Bi4O7 (P-1) / HSE06 / calculated E_g^dir 2.32 eV / bandgap calculated with spin–orbit coupling (SOC) 2.14 eV; vs lab value: band gap 1.82 eV (powder, UV-vis diffuse reflectance), band gap 1.89 eV (optical gap quoted from earlier work)
Sc6NiTe2 (P-62m) / r2SCAN (remark: the magnetic order is undecided) / largest atom-resolved magnetic moment 0.06 Bohr magnetons / magnetisation μ_0M 0.04 T / abs((N_↑ − N_↓)/(N_↑ + N_↓)) at E_F 19 % / energetic preference for ferromagnetism over the lowest-lying alternative ordering 1 meV per magnetic atom
Ta2V3Ru (R-3m) / r²SCAN+rVV10 / total magnetic moment per atom 0.00 μ_B/atom
Ba3ZnO4(111) (Pnma) / r2SCAN (remark: perhaps lowered by a distortion) / E_surf 0.53 J m-2
Ti3W2O12 (Pbcn), interstitial Ag atom (Ag_i) / the study of a defect (r²SCAN, against HSE06's band edges) / mid-gap defect formation energy in the most favourable chemical-potential limit -0.35 eV / silver interstitial defect formation energy relative to the pure element, with the Fermi level at midgap -0.35 eV
Cu2InBSe4 (I-4) / r²SCANh / calculated bandgap energy 1.66 eV
Nb3Ni3C (Fd-3m) / r2SCAN / largest atom-resolved magnetic moment 0.41 Bohr magnetons / magnetisation μ_0M 0.16 T / abs((N_↑ − N_↓)/(N_↑ + N_↓)) at E_F 16 % / energetic preference for ferromagnetism over the lowest-lying alternative ordering 10 meV per magnetic atom
MgCN2 (R-3m) / HSE06 / calculated bandgap energy 5.09 eV
MgHgZn2Se4 (I-42m) / HSE06 / calculated E_g^dir 1.98 eV / bandgap calculated with spin–orbit coupling (SOC) 1.85 eV
Nb2Al3 (Fdd2) / r2SCAN / density 5.45 g/cm^3 / formation energy ΔE_cp relative to the most competing phases 60 meV atom⁻¹ / cohesive energy 5.10 eV/atom / DOS(E_F) 0.53 per eV per atom
KTi3NbO9 (Pmn21) / r2SCAN / bulk modulus B 133 GPa
MnI2 (P-3m1) / r²SCAN+rVV10 / barrier height for layer gliding 1.14 meV/Å^2 / sliding energy barrier (higher value if there are two interlayer gaps) 1.14 meV/Å^2
Ga2MoO6 (P42/mnm) / HSE06 / calculated bandgap energy 2.00 eV
Ca8La8Fe8Sn7RuO48 (P1) / r²SCAN+U / bulk modulus B 172 GPa
BeHfTe (P63/mmc) / r²SCAN+rVV10 / volume 20.9 Å3/atom
hcp nickel, interstitial Si atom (Si_i) / r2SCAN / interstitial silicon binding energy -1.88 eV / ΔV_rel(Si_i) 18.7 Å^3 / M_tot(host cell + one Si atom) − M_tot(host cell) -2.1 Bohr magnetons
RbPaO3 (Pm-3m) / HSE06 / calculated E_g^dir 5.23 eV / bandgap calculated with spin–orbit coupling (SOC) 4.23 eV
Mg2Ag5Ga3 (C2/c) / r2SCAN / bulk modulus B 79 GPa
Sr3HgGa8(SeO3)16 (P1) / HSEsol / volume 13.2 Å3/atom
Sr3InP3 (Pnma) / HSE06 / calculated E_g^dir 1.43 eV / bandgap calculated with spin–orbit coupling (SOC) 1.42 eV
ordered Hf0.25Zr0.75N(01-15) (R-3m) / r2SCAN / work function 2.84 eV
Sc2AuZn16 (R3m) / r2SCAN / density 7.74 g/cm^3 / formation energy ΔE_cp relative to the most competing phases 2 meV atom⁻¹ / cohesive energy 2.08 eV/atom / DOS(E_F) 0.28 per eV per atom
YRhZn2 (Cmcm) / r2SCAN / shear elastic modulus 27 GPa / Young's modulus E 73 GPa
Gd2MgIr2 (Immm) / r2SCAN / bulk modulus B 105 GPa
Sr2CaF6 (Immm) / r²SCAN+rVV10 / formation energy -4.27 eV/atom
TlScZrSe5 (Cmcm) / r²SCAN+rVV10 / density 6.05 g/cm^3 / formation energy ΔE_cp relative to the most competing phases 19 meV atom⁻¹ / cohesive energy 4.59 eV/atom
Ca6Tl5 (Immm) / r²SCAN+rVV10 / density 6.31 g/cm^3 / formation energy ΔE_cp relative to the most competing phases 36 meV atom⁻¹ / cohesive energy 2.76 eV/atom / DOS(E_F) 0.50 per eV per atom
MnSn15O32 (Fmmm) / r²SCANh (remark: the magnetic order is undecided) / largest atom-resolved magnetic moment 2.66 Bohr magnetons / magnetisation μ_0M 0.06 T
Ho4Se3(01-12) (R-3m) / r²SCAN+rVV10 / E_surf 1.05 J m-2
Sr3Ni2In3 (Cmcm) / r2SCAN / density 5.59 g/cm^3 / formation energy ΔE_cp relative to the most competing phases 89 meV atom⁻¹ / cohesive energy 3.07 eV/atom / DOS(E_F) 0.52 per eV per atom
Ga26VN27 (Fm-3m) / r²SCANh / formation energy -0.23 eV/atom
PrAsO3 (P21/m) / DD-r²SCANH (remark: 4f levels left out) / excess of the smallest direct bandgap over the fundamental bandgap at the DD-r2SCANH level 0.00 eV